Computed values

Q: What does AM05 give for VFeBi in F-43m, #216?
A: The compression modulus is 157 GPa.

Q: What does PET-MAD-S 1.6 (machine-learned potential) give for ordered W0.75Mo0.25Si2 in P2/m, #10?
A: The compression modulus is 201 GPa.

Task: estimate the GFN1-xTB (tight binding) result for SiC in P-6m2.
Answer: compression modulus 198 GPa
As measured, SiC (β (3C), F-43m) has a bulk modulus of 225 GPa (298 K, from elastic constants).

Q: What does MACE-MPA-0 (machine-learned potential) give for NaLaRu2O6 in Imm2, #44?
A: The compression modulus is 166 GPa.

Task: estimate the PBEsol result for AlIn2P2As in I-4m2.
Answer: compression modulus 69 GPa

Task: estimate the PBEsol result for B2 HfPt in Pm-3m (remark: doubtful).
Answer: compression modulus 198 GPa

Task: estimate the MACE-MPA-0+D3(BJ) (machine-learned potential) result for wurtzite CdS in P63mc.
Answer: compression modulus 56 GPa
As measured, it has a bulk modulus of 62 GPa.

Q: What does PBE give for InGaNAs in R3m, #160?
A: The compression modulus is 63 GPa.

Task: estimate the PBEsol result for TiNb2CN2 in P3m1, #156.
Answer: compression modulus 311 GPa

Q: What does MACE-MPA-0 (machine-learned potential) give for AsTe in Fm-3m, #225?
A: The compression modulus is 55 GPa.

Task: estimate the r2SCAN result for fcc Ir in Fm-3m.
Answer: compression modulus 379 GPa
As measured, Ir (Fm-3m) has a bulk modulus of 341 GPa (fcc, powder, 300 K, XRD in diamond-anvil cell).

Task: estimate the MEAM (force field) result for MnCoFe6 in R-3m, #166.
Answer: compression modulus 173 GPa

Q: What does PBEsol give for B3Al5N8 in Pm?
A: The compression modulus is 239 GPa.

Q: What does PBE give for BaZnPF in P4/nmm, #129?
A: The compression modulus is 54 GPa.

Q: What does LDA give for Cd2ZnSe3 in P3m1, #156?
A: The compression modulus is 67 GPa.

Q: What does PET-OMat-S (machine-learned potential) give for MnFe4Co3 in Pm, #6?
A: The compression modulus is 158 GPa.

Q: What does PET-MAD-S 1.6 (machine-learned potential) give for magnesium monoxide (MgO) in Pm-3n, #223?
A: The compression modulus is 99 GPa.
As measured, MgO (phase not stated) has a bulk modulus of 160 GPa (single crystal, adiabatic, Birch-Murnaghan fit, shock-wave Hugoniot).

Q: What does PBE+D3(BJ) give for ZrSSe in P3m1, #156 (fixed SnSSe cell)?
A: The compression modulus is 31 GPa.

Task: estimate the PBEsol result for nickelous oxide (NiO) in F-43m, #216 (fixed ZnO cell).
Answer: compression modulus 100 GPa
Measurements on unstrained NiO (bunsenite, Fm-3m) find a bulk modulus of 205 GPa (single crystal, 298 K, adiabatic).

Task: estimate the r2SCAN+rVV10 result for aluminium nitride (AlN) in P-6m2, #187.
Answer: compression modulus 108 GPa
Experimentally, AlN (wurtzite, P63mc) has a bulk modulus of 210 GPa (derived from measured elastic constants).

Task: estimate the rigid-ion Morse (force field) result for MgSiO3 in C2/m.
Answer: compression modulus 145 GPa
When MgSiO3 (perovskite, Pnma) is measured, the bulk modulus is 253 GPa (298 K, adiabatic).

Q: What does MACE-MPA-0 (machine-learned potential) give for NiCo2Al2 in P3m1?
A: The compression modulus is 134 GPa.

Q: What does MACE-MPA-0 (machine-learned potential) give for ordered In0.5Ga0.5N in P4/mmm, #123?
A: The compression modulus is 184 GPa.

Q: What does LDA give for RuFeTe4 in P2/m, #10?
A: The compression modulus is 123 GPa.

Q: What does PBEsol give for Cd2HgF6 in P-3m1, #164?
A: The compression modulus is 106 GPa.

Task: estimate the PBE result for SiSb2O7 in P63/m, #176.
Answer: compression modulus 49 GPa

Q: What does rVV10 give for stannous telluride (SnTe) in R-3m, #166 (fixed GeTe cell)?
A: The compression modulus is 70 GPa.
When unstrained SnTe (Fm-3m) is measured, the bulk modulus is 37.8 GPa (isotropic average of measured elastic constants).

Task: estimate the SevenNet-0 (machine-learned potential) result for Co2CO in P-6m2.
Answer: compression modulus 332 GPa

Task: estimate the PBEsol result for yttrium digermanate (Y2Ge2O7) in C2/m, #12 (fixed Y2Si2O7 cell).
Answer: compression modulus 140 GPa

Task: estimate the PBE result for WC-type VN in P-6m2.
Answer: compression modulus 332 GPa
Experiment gives VN (Fm-3m) a bulk modulus of 267.7 GPa (film, from elastic constants measured by line-focus acoustic microscopy).

Task: estimate the PBE result for ordered Ga0.5Al0.5As in P3m1, #156.
Answer: compression modulus 65 GPa

Q: What does PET-MAD-S 1.6 (machine-learned potential) give for CdMgSSe in Pmm2?
A: The compression modulus is 53 GPa.